First-principles data

| compound | space group | case | measured | theory | remark | result |
|---|---|---|---|---|---|---|
| ordered K0.5Li1.5S | R-3m | - | - | vdW-DF-C09 | - | electron effective mass m* 0.38 m0 |
| C7H4I2Se | P2_1/m | - | - | PBEsol+D3(BJ) | doubtful | hole conductivity effective mass (directional harmonic mean) 1.432 m0 |
| Ta2FeBa3O9 | P-3m1 | +3% biaxial strain in the (0001) plane | - | r2SCAN meta-GGA | - | average volume per atom 14.2 Å^3/atom |
| Pb2MgMoO6 | C2/m | - | - | WC | doubtful | hole conductivity effective mass (directional harmonic mean) 0.657 m0 |
| Ni4PdPtRu2 | Pmm2 | on the lattice of Fe2PtPdNi4 | - | DFT (PBEsol) | - | density of states within about 0.2 eV of the Fermi energy 1.605 states/eV per atom |
| Ta4MoIr3 | I4/mmm | - | - | PET-OMat-S (machine-learned potential) | - | average volume per atom 16.5 Å^3/atom |
| Li3Ru2Y | P6/mmm | - | - | WC | - | magnetic moment 0.00 Bohr magnetons per atom |
| CrTi3C4 | Cmmm | - | - | HSE06 hybrid DFT | - | calculated band-gap energy 0.00 eV |
| PbZrO3 (lead zirconate) | R-3 | +1.5% uniaxial strain along [0001] | unstrained PbZrO3 (Pbam): volume = 14.25 Å³/atom (300 K, diffraction) | SevenNet-0 (machine-learned potential) | - | average volume per atom 18.4 Å^3/atom |
| Pb5CdSn2Se8 | Cm | - | - | PET-OMat-S (machine-learned potential) | - | enthalpy of formation -0.52 eV per atom |
| SnZnRb2Te4 | I-42m | - | - | r2SCAN meta-GGA | - | electron effective mass m* 0.36 m0 |
| SrCaAu2Ga2 | P-3m1 | -2% uniaxial strain along [0001] | - | r2SCAN meta-GGA | - | lattice parameter a 4.585 angstrom; c lattice constant 7.576 angstrom; theoretical density 7.959 g/cm^3; average distance from each atom to its closest neighbor 2.851 angstrom; d_min(Ca–first shell) 3.120 angstrom; maximum first-shell bond length around calcium 3.122 angstrom |
| Zn3InGaSe6 | R3 | - | - | HSE06 hybrid DFT | - | enthalpy of formation -0.78 eV per atom |
| CoNi5 | P-62m | +2% biaxial strain in the (0001) plane, other dimensions held | - | r2SCAN meta-GGA | - | magnetic moment 0.92 Bohr magnetons per atom |
| Zr2HfS4Se2 | P-3m1 | - | - | r2SCAN+D3(BJ) | - | calculated direct gap Eg,dir 1.548 eV |
| CuCrTa2 | P4/mmm | - | - | HSE06 hybrid DFT | - | bulk elastic modulus 207 GPa |
| SnPb3Se2Te2 | P4/mmm | -1.5% uniaxial strain along [110] | - | MS1 | - | strain energy 2.991 meV atom⁻¹; uniaxial normal stress (compression negative) -2.050 GPa |
| wurtzite InAs | P63mc | +6.75% shear strain between [0001] and [1-100] | InAs (wurtzite, P63mc): band gap = 0.44 eV (nanostructure, 300 K, polarized photocurrent spectroscopy) | HSE06 hybrid DFT | - | calculated band-gap energy 0.32 eV |
| TiHf3Sr4O11 | Pm | - | - | r2SCAN meta-GGA | - | lattice parameter a 5.741 angstrom; unit-cell parameter b 5.728 angstrom; c lattice constant 8.127 angstrom; theoretical density 6.896 g/cm^3; average distance from each atom to its closest neighbor 2.130 angstrom; β (conventional cell) 90.57 ° |
| ordered Hf1.5Zr0.5CS | P-6m2 | P-6m2 order with 15% unlike pairs | - | r2SCAN meta-GGA | - | density of states within about 0.4 eV of the Fermi energy 0.200 states/eV per atom; E − E(P3m1 ordering) 1.187 meV atom⁻¹ |
| AuCl3 | P21/c | +2.25% biaxial strain in the (001) plane | - | r2SCAN+D3(BJ) | - | calculated direct gap Eg,dir 1.517 eV |
| Be3Cd2O5 | I-4m2 | - | - | MACE-MPA-0 (machine-learned potential) | - | bulk elastic modulus 148 GPa |
| Sr2LuInTe4 | P2/m | at 1 GPa | - | r2SCAN meta-GGA | - | lattice parameter a 7.747 angstrom; unit-cell parameter b 4.557 angstrom; c lattice constant 8.143 angstrom; theoretical density 5.945 g/cm^3; average distance from each atom to its closest neighbor 3.150 angstrom; d_min(In–first shell) 3.231 angstrom |
| WVNb2 | P4/mmm | - | - | MACE-MPA-0 (machine-learned potential) | - | bulk elastic modulus 195 GPa |